First-principles data

We ran DFT-r2SCAN on MgBeSnPbP4 (I-4) and found that its volume is 22.9 Å³/atom.
We ran DFT-r2SCAN on hexagonal close-packed aluminium and found that its volume is 16.0 Å³/atom. In experiments on Al (Fm-3m), the volume is 16.60 Å³/atom (diffraction).